When GaAl<sub>2</sub>PAs<sub>2</sub>(11-20) (P3m1) (5.9 Å slab) is calculated with PBE0@PBE, the IP is 6.12 eV.
We ran PBE+D3 on InN(10-10) (12.3 Å slab) and found that its IP is 5.12 eV.
When CsCl-type KCl(110) (10.9 Å slab) is calculated with DFT-PBE, the IP is 5.57 eV. As measured, KCl (Fm-3m) has an ionisation energy of 8.72 eV (photoelectric threshold).
We ran DFT (LDA) on Al<sub>6</sub>As<sub>5</sub>P(10-10) (P31m) (18.1 Å slab) and found that its IP is 5.53 eV.
When InAlO<sub>3</sub>(11-20) (R3m) (9.7 Å slab) is calculated with DFT-PBEsol, the IP is 5.76 eV.
When α-LiBO<sub>2</sub>(010) (4.4 Å slab) is calculated with DFT-PBEsol (remark: doubtful: the cell's symmetry or starting geometry may have kept it from a lower structure), the IP is 7.47 eV.
When zinc-blende AlP(110) (11.7 Å slab) is calculated with PBE+D3, the IP is 5.72 eV.
When C(110) (Fd-3m) (hydrogen-terminated film, 3.8 Å thick) is calculated with DFT-r2SCAN, the IP is 3.91 eV.
When CO<sub>2</sub>(0001) (P3<sub>1</sub>21) (6.1 Å slab) is calculated with PBE+D3(BJ), the IP is 9.20 eV.
We ran AM05 on the (001) surface of diamond cubic Si (Fd-3m) (4.1 Å film, hydrogen-capped) and found that its IP is 5.56 eV.
We ran DFT-PBEsol on Si<sub>2</sub>GeSn(11-20) (P3m1) (hydrogen-terminated film, 6.1 Å thick) and found that its IP is 5.03 eV.
When the (010) surface of In2Hf2O7 (C2/m) (4.5 Å film) is calculated with HSE06@PBE, the IP is 7.80 eV.
We ran optB86b-vdW on GeSiO<sub>4</sub>(100) (P2<sub>1</sub>) (13.2 Å slab) and found that its IP is 7.08 eV.
When alpha-LiAlO<sub>2</sub>(11-20) (R-3m) (7.1 Å slab) is calculated with revPBE, the IP is 5.54 eV.
We ran rVV10 on an isolated sheet of alpha-GeS (5 monolayers) and found that its IP is 5.12 eV. In experiments on GeS (orthorhombic (GeS-type, Pnma)), the ionisation energy is 5.7 eV (photoemission).
We ran DFT-PBE on MgCdSe<sub>2</sub>(010) (Pmn2<sub>1</sub>) (8.5 Å slab) and found that its IP is 6.12 eV.
We ran HSE06@PBE on TlGaSeTe(100) (P4/mbm) (8.5 Å slab) and found that its IP is 5.82 eV.
When a sheet of BiSbTe3 (C2/m) (2 layers) is calculated with PBE+D3(BJ), the IP is 4.81 eV.
When the (11-20) surface of Cu2InAlO4 (P-3m1) (4.6 Å film) is calculated with DFT-PBEsol, the IP is 4.58 eV.
When Ge<sub>4</sub>Si<sub>3</sub>C(010) (Cm) (9.4 Å slab) is calculated with DFT (LDA), the IP is 4.89 eV.
We ran HSE06@PBE on Al<sub>4</sub>P<sub>3</sub>As(010) (Cm) (9.8 Å slab) and found that its IP is 6.03 eV.
When a sheet of 2H-WTe2 (P63/mmc) (2 layers) is calculated with HSEsol, the IP is 5.06 eV.
We ran DFT-PBE on an isolated sheet of Ga<sub>3</sub>Te<sub>2</sub>Se (remark: doubtful) and found that its IP is 5.24 eV.
We ran DFT-PBEsol on an isolated sheet of Cr<sub>2</sub>SOBr<sub>2</sub> (remark: doubtful) and found that its IP is 5.54 eV.
When a sheet of WSeTe (Pm) (1 layer) is calculated with DFT-PBEsol, the IP is 4.91 eV.
We ran DFT (LDA) on CdZnO<sub>2</sub>(11-20) (P3m1) (5.1 Å slab) and found that its IP is 6.20 eV.
We ran DFT-PBEsol on LaLuCO(11-20) (R3m) (3.6 Å slab) and found that its IP is 2.48 eV.
When Cs<sub>2</sub>HfCl<sub>6</sub>(111) (Fm-3m) (11.9 Å slab) is calculated with DFT-PBE, the IP is 6.83 eV.
When HfGeO<sub>4</sub>(100) (Cmmm) (6.5 Å slab) is calculated with HSE06@PBE, the IP is 9.35 eV.
When 4H-SiC(10-10) (hydrogen-terminated film, 5.4 Å thick) is calculated with DFT-PBE, the IP is 5.10 eV.
When a film with its surfaces parallel to the (110) planes of GaAs (t ≈ 8 Å, outermost As atoms replaced with P) is calculated with DFT-PBE, the IP is 5.14 eV.
When a film with its surfaces parallel to the (110) planes of GaSb (around 9 Å in thickness) is calculated with PBEsol+D3, the IP is 4.44 eV.